Calculated properties

Y3Ni6Ge5 (Immm) by DFT (r2SCAN) -> energy of formation -0.65 eV/atom
NaH2As3O9 (P-1) by r2SCAN+rVV10 -> density 3.85 g/cm³, energy above competing phases -4 meV/atom, cohesive energy 4.10 eV/atom
Rh18Zn10AlB8 (P4/mbm) by DFT (r2SCAN) -> mean linear thermal expansion at 300 K in the full quasi-harmonic approximation by r2SCAN 10.3 10⁻⁶/K, share of the positive part of the expansion at 300 K that modes with a negative Grüneisen parameter cancel, by r2SCAN 0.00 %
schafarzikite-type MgSb2O4 by hybrid DFT (HSE06) -> calculated band gap 3.42 eV
Er2B4C (Immm) by DFT (r2SCAN) (remark: 4f moments left out) -> net moment 0.00 μB/atom
Tb3Mn2C6 (P6_3/m) by DFT (r2SCAN) (remark: 4f moments left out) -> net moment 0.26 μB/atom
Ta5N6 (P63/mcm) by DFT (r2SCAN) -> volume 11.4 Å³/atom; vs measured: volume = 10.92 Å³/atom (diffraction)
Ba8Pt8CrTe7O48 (P312), NSP calculation by r2SCANh -> volume 15.2 Å³/atom